| compound | symmetry | system | measured | theory | remark | result |
|---|---|---|---|---|---|---|
| Nb3Co3Ge2Si | P-62m, No. 189 | - | - | r2SCAN | - | density of states within about 0.2 eV of the Fermi level 0.639 states/eV per atom; spin polarisation near the Fermi level 13.64 %; largest spin moment on one atom 0.718 μB |
| MoMnO4 | Cmmm, No. 65 | - | - | PBEsol | - | density of states within about 0.2 eV of the Fermi level 0.531 states/eV per atom; spin polarisation near the Fermi level -38.51 %; largest spin moment on one atom 2.369 μB |
| HfWC | P3m1, No. 156 | - | - | PBEsol | - | volume 14 Å³/atom |
| HgPbTe2 | P-4m2 | - | - | PBE | - | energy of formation -0.2 eV/atom |
| La4TiV2O12 | P1, No. 1 | - | - | PBE+U | - | volume 12 Å³/atom |
| Cu3Se2 | Cmm2, No. 35 | -3.6% equibiaxial strain in (001) | unstrained Cu3Se2 (P-421m): volume 17.54 Å³/atom (diffraction) | PBE | doubtful: it relaxed to a cell whose proportions differ from the given one's by over 8% | volume 17 Å³/atom |
| BaPbTi2O6 | Pmm2, No. 25 | - | - | MACE-MPA-0+D3(BJ) (machine-learned potential) | doubtful: it relaxed to a cell whose proportions differ from the given one's by over 8% | energy of formation -2.9 eV/atom |
| PbBi2SnO6 | R32, No. 155 | at p = 6 GPa | - | r2SCAN | - | lattice constant a 6.067 Å; lattice constant c 14.79 Å; density 8.877 g/cm³; mean distance to the nearest neighbour 2.120 Å; mean distance from the Sn site to its 3 nearest neighbours 1.927 Å |
| ZrHfO4 | P-4m2, No. 115 | - | - | HSE06@PBE | - | calculated smallest direct gap 6.402 eV |
| MnPtPdNi | Pmmm, No. 47 | - | - | PBEsol | - | density of states within about 0.2 eV of the Fermi level 0.938 states/eV per atom; mean Fermi velocity 3.184 10⁵ m/s; spin polarisation near the Fermi level 6.80 %; largest spin moment on one atom 3.501 μB |
| BaHfPt2 | Amm2, No. 38 | - | - | LDA | - | volume 24 Å³/atom |
| 3C-SiC | F-43m | +2% biaxial strain in the (111) plane, other dimensions held | - | PBEsol | - | energy relative to the unstrained cell 14.80 meV/atom; mean in-plane stress, positive in tension 11.04 GPa |
| Ag3AsS3 | R3c, No. 161 | - | formation enthalpy -121.4 kJ/mol (powder, 298 K, EMF with solid electrolyte) | r2SCAN | - | energy of formation -0.2 eV/atom |
| AlTaO4 | Cmc2_1, No. 36 | +1.5% equibiaxial strain in (001) | unstrained AlTaO4 (C2/m): volume 11.73 Å³/atom (diffraction) | PET-OMat-S (machine-learned potential) | - | volume 12 Å³/atom |
| cubic BaZrO3 | Pm-3m | at 3 GPa | BaZrO3 (cubic perovskite, Pm-3m) at ambient pressure: smallest direct gap 4.86 eV (UV-visible transmittance) | GLLB-SC | - | calculated smallest direct gap 6.339 eV |
| Heusler MnNi2Sn | Fm-3m, No. 225 | - | - | PBEsol | - | density of states within about 0.2 eV of the Fermi level 0.659 states/eV per atom; mean Fermi velocity 4.404 10⁵ m/s; spin polarisation near the Fermi level -28.25 %; largest spin moment on one atom 3.452 μB |
| hexagonal TiB2 | - | - | - | rev-vdW-DF2 | without LO-TO splitting | top optical phonon 884 cm-1 |
| Y6InAlN8 | C2/m, No. 12 | - | - | PBEsol | - | calculated band gap 0.6 eV |
| Mn2CdZnO4 | P4/mmm, No. 123 | - | - | PBE | not the ground state | volume 12 Å³/atom |
| PtAgCuAl | Pmmm, No. 47 | +1.6% uniaxial deformation along [010] | - | optB88-vdW | - | calculated band gap 0.0 eV |
| GaAl2PAs2 | P3m1, No. 156 | - | - | PBE | - | lattice constant a 4.003 Å; lattice constant c 9.802 Å; density 3.717 g/cm³; mean distance to the nearest neighbour 2.434 Å |
| TiSnS4 | I-4, No. 82 | - | - | r2SCAN | - | energy of formation -0.9 eV/atom |
| InGaS2 | P4/mmm, No. 123 | - | - | RPBE | - | density of states within about 0.2 eV of the Fermi level 0.415 states/eV per atom |
| Ge3Si5 | Amm2 | +2% biaxial strain in the (100) plane | - | PBEsol | - | lowest optical phonon at the zone centre (negative if imaginary) 77.45 cm⁻¹ |